Calculated properties

compound & space group & functional & mean atomic volume [Å³ per atom] & lab value \\
\hline
ordered Mg0.5Zn0.5Te0.5Se0.5 & R3m & r2SCAN+rVV10 & 27.4 & - \\
Ba(OH)I & Pnma & DFT-r2SCAN & 25.5 & - \\
BiLaO4 & C2/c & DFT-HSE06 & 14.7 & - \\
SrCrF4 & I4/mcm & r2SCAN+U & 14.7 & volume 14.64 Å³/atom (diffraction) \\
Sc3BiTe2 & Immm & DFT-r2SCAN & 26.0 & - \\
R-phase FeBiO3 & - & DFT-r2SCAN & 12.4 & volume 12.46 Å³/atom (298 K, diffraction) \\
chalcopyrite ZnGeP2 & I-42d & DFT-r2SCAN & 19.9 & volume 20.05 Å³/atom (diffraction) \\
Ga7PdCa2 & P-4m2 & DFT-r2SCAN & 19.3 & - \\
BeCdTe2 & I-42d & DFT-r2SCAN & 28.2 & - \\
LaTlF4 & P4/mmm & DFT-HSE06 & 18.8 & - \\
Pd3Mg2Sc3 & P4mm & DFT-r2SCAN & 18.7 & - \\
Rh2MgSc3 & P4/mmm & DFT-r2SCAN & 18.8 & - \\